Crystal, Space group, System, Method, Remark, Result, experiment
As2Te3, -, "sheet, -0.75% uniaxial strain along a shortest lattice vector", DFT-HSE06, -, calculated electronic band gap 1.06 eV, -
tetragonal BaCaTi2O6, P4/mmm, [110] axis strained uniaxially by +1.6%, DFT-PBE, -, conduction-band effective mass 0.60 m_e, -
NaMnBi, P4/nmm, -, PBE0, -, calculated electronic band gap 1.78 eV, -
hexagonal lanthanum oxysulfide, -, "biaxial ε∥ = +1.5%, (0001) plane", DFT-PBE, -, lattice parameter a 4.124 Å; unit cell dimension c 6.873 Å; calculated density 5.608 g/cm³; nearest-neighbor distance averaged over all atoms 2.524 Å; shortest S–X distance (X in the first shell) 3.064 Å; largest S–ligand distance in the first coordination shell 3.064 Å, "La2O2S (A-type rare earth oxide, P-3m1): a = 4.051, c = 6.943 Å; unstrained La2O2S (hexagonal, P-3m1): density = 5.81 g/cm³"
monoclinic GeC3O8, C2, "biaxial ε∥ = +4.5%, (001) plane", optB88-vdW, -, conduction-band effective mass 0.88 m_e, -
HfFe6Ge6, P6/mmm, -, DFT-PBE, -, lattice parameter a 5.055 Å; unit cell dimension c 8.082 Å, "a = 5.059, c = 8.046 Å (powder X-ray diffraction)"
trigonal ZrSi2CGe2, P3m1, -, DFT-r2SCAN, -, density of states N(E) averaged over approximately EF ± 0.2 eV 0.425 states/eV per atom, -
orthorhombic VTa2NbS8, Pmmm, "biaxial ε∥ = -1%, (001) plane", DFT-PBEsol, -, lattice parameter a 3.251 Å; cell length b 8.256 Å; unit cell dimension c 8.420 Å; calculated density 5.600 g/cm³; nearest-neighbor distance averaged over all atoms 2.370 Å; shortest S–X distance (X in the first shell) 2.312 Å, -
TiOCl, Pmmn, "+3% biaxial strain in the (001) plane, other dimensions held", r2SCAN+D3(BJ), doubtful, strain-induced change in total energy 20.58 meV/atom; mean biaxial stress (tension positive) 5.392 GPa, -
α-sodium metaaluminate, -, "biaxial ε∥ = -1.2%, (0001) plane", PBE+D3, -, conduction-band effective mass 0.39 m_e, -
D022 TiAl3, I4/mmm, -2.4% uniaxial strain along [110], DFT (LDA), without LO-TO splitting, ω_max(Γ) 395 cm^-1, -
Cd2PI, R3m, -1.5% biaxial strain in the (0001) plane, DFT-PBEsol, doubtful: the gap is so narrow that the bands may be crossed or inverted, calculated minimum direct energy gap 0.018 eV, -
monoclinic Ti2TaNb2N5, C2/m, -, vdW-DF2, -, density of states N(E) averaged over approximately EF ± 0.2 eV 0.437 states/eV per atom, -
tetragonal HfZrTi2O8, P422, -, DFT-HSE06, -, calculated electronic band gap 4.61 eV, -
orthorhombic germanium difluoride, Pnma, -, rev-vdW-DF2, -, largest F–ligand distance in the first coordination shell 1.993 Å, -
AlB5N6, Cm, at 4 GPa, DFT (LDA), -, V/N 6.4 Å³/atom, -
PtNiCu2, C2/m, -, PET-OMat-S (machine-learned potential), -, V/N 12.6 Å³/atom, -
tetragonal Sb2OSe2, P4/nmm, [100] axis strained uniaxially by -3%, PBE+D3(BJ), -, V/N 21.8 Å³/atom, -
monoclinic Ru3ZrN4, C2/m, -, DFT-PBEsol, -, V/N 10.0 Å³/atom, -
tetragonal HoCoCd2Ga3, P-4m2, -, DFT-PBE, -, V/N 19.5 Å³/atom, -
tetragonal MgZn2O3, I-4m2, "biaxial ε∥ = +2.4%, (001) plane", SevenNet-l3i5 (machine-learned potential), -, wavenumber of the lowest-lying optical phonon at the Brillouin zone centre (negative if imaginary) 123.8 cm^-1, -
MnP-type platinum silicide, -, "(001) plane strained biaxially by -3.6%, remaining dimensions unchanged", DFT-r2SCAN, "doubtful: the k-mesh, or the interpolation on it, may be too coarse", density of states N(E) averaged over approximately EF ± 0.2 eV 0.204 states/eV per atom, -
CsAgF3 perovskite, I4/mcm, [110] axis strained uniaxially by +0.75%, PET-MAD-S 1.6 (machine-learned potential), -, strain-induced change in total energy 0.089 meV/atom; uniaxial stress (tension positive) 0.199 GPa, -
monoclinic CoPt3Ge4, Pm, "biaxial ε∥ = -0.8%, (010) plane", DFT-PBE, -, lattice parameter a 5.563 Å; cell length b 3.719 Å; unit cell dimension c 6.109 Å; calculated density 12.28 g/cm³; nearest-neighbor distance averaged over all atoms 2.451 Å; shortest Pt–X distance (X in the first shell) 2.420 Å, -
orthorhombic HfZrN, Cmmm, [010] axis strained uniaxially by -1%, DFT-r2SCAN, -, largest N–ligand distance in the first coordination shell 2.256 Å; average strain perpendicular to the loading direction 0.223 %, -
ordered TiCl1.5Br1.5, -, "free-standing 2D crystal, strained +2% along both in-plane axes", PBE+rVV10L, -, largest single-site spin moment (m_max) 0.836 Bohr magnetons, -
trigonal PbZnSSe, P3m1, [0001] axis strained uniaxially by +3%, DFT (LDA), -, V/N 23.6 Å³/atom, -
KNi2In9, P6/mmm, -, DFT-PBE, -, net magnetization 0.00 μ_B/atom, -
Al3InP2As2, Fmm2, -, PBEsol+SOC, doubtful: it includes the strain energy of another functional's geometry, formation energy -0.42 eV/atom, -
ZnAl2O4 spinel, Fd-3m, -, CHGNet 0.3.0 (machine-learned potential), -, bulk elastic modulus 183 GPa, bulk modulus = 211 GPa (polycrystal)
tetragonal MnFeNi2, P4/mmm, "biaxial ε∥ = -3%, (001) plane", DFT-PBEsol, -, lattice parameter a 3.397 Å; unit cell dimension c 3.639 Å; calculated density 9.024 g/cm³; nearest-neighbor distance averaged over all atoms 2.402 Å; shortest Mn–X distance (X in the first shell) 2.402 Å; largest Mn–ligand distance in the first coordination shell 2.489 Å, -
orthorhombic SnCSi2O8, Pmmm, -, DFT-PBEsol, -, formation energy -1.36 eV/atom, -